Calculated properties

## gamma-gallium(II) selenide
rev-vdW-DF2 results
average volume per atom: 24.9 Å³/atom
experiment: GaSe (P63/mmc): volume 24.13 Å³/atom (diffraction)

## SnGe6C in P3m1, +0.75% uniaxial strain along [0001]
HSE06 hybrid DFT results
average volume per atom: 21.6 Å³/atom

## Y2AgSn in Fm-3m
TPSS results
average volume per atom: 24.9 Å³/atom

## NbCo4Ag in F-43m, No. 216
vdW-DF results
remark: doubtful
average volume per atom: 13.4 Å³/atom

## alpha-oxygen (O), at 3 GPa
rVV10 results
average volume per atom: 13.5 Å³/atom

## sellaite (magnesium difluoride), rutile-type starting structure
PET-MAD-S 1.6+D3(BJ) (machine-learned potential) results
average volume per atom: 10.7 Å³/atom
experiment: volume 10.87 Å³/atom (diffraction)

## wurtzite indium(III) phosphide in P6_3mc, No. 186, -4.5% biaxial strain parallel to (10-10)
Vashishta (force field) results
average volume per atom: 24.6 Å³/atom
experiment: unstrained InP (F-43m): volume 25.03 Å³/atom (diffraction)

## MgZn2Cd2Te5 in P1
r2SCAN meta-GGA results
average volume per atom: 32.1 Å³/atom

## Ru2Cu in P6_3/mmc, No. 194
DFT (PBEsol) results
average volume per atom: 13.0 Å³/atom

## AsTeS in C2/m, No. 12
PET-OMAD-S (machine-learned potential) results
remark: doubtful: it relaxed to a cell whose proportions differ from the given one's by over 8%
average volume per atom: 24.9 Å³/atom

## WPd3 in I4/mmm, No. 139, ε_[110] = -1%, uniaxial
TM results
average volume per atom: 14.6 Å³/atom

## V5Mo in P2/m, No. 10
r2SCAN meta-GGA results
average volume per atom: 13.6 Å³/atom

## Cs2KOBr in P4/mmm, No. 123
r2SCAN+D4 results
average volume per atom: 35.2 Å³/atom

## Si2Ge3C in Imm2, +1% biaxial strain in the (001) plane
MS-B86bl results
average volume per atom: 18.2 Å³/atom

## Zr3SeS in Cmcm
HSE06 hybrid DFT results
average volume per atom: 20.7 Å³/atom

## YMgB4 in P6/mmm, No. 191, 1/1 superlattice
r2SCAN+SOC results
average volume per atom: 10.9 Å³/atom

## ordered In0.5Al0.5P0.75As0.25 in R3m, No. 160
mBEEF results
average volume per atom: 23.6 Å³/atom

## BeZn3SeTe2S in Pmm2
r2SCAN meta-GGA results
average volume per atom: 23.2 Å³/atom

## Cs2AuCdI in P4/nmm, No. 129
rMS-RPBEl results
average volume per atom: 53.6 Å³/atom

## SrIrPdGa2 in I-4m2
PET-OMAD-S (machine-learned potential) results
average volume per atom: 19.0 Å³/atom

## ordered PbGe0.25Sn0.75 in Cmm2, No. 35
DFT-LDA results
average volume per atom: 35.5 Å³/atom

## ordered AlP0.5As0.5 in R3m, No. 160
DFT (PBEsol) results
average volume per atom: 21.6 Å³/atom

## MnCu8 in I4/mmm, No. 139
HSEsol results
remark: not the ground state
average volume per atom: 12.0 Å³/atom

## Ta2Mn2Ir3Rh in Fmmm, No. 69
HSE06 hybrid DFT results
remark: doubtful: it relaxed to a cell whose proportions differ from the given one's by over 8%
average volume per atom: 15.0 Å³/atom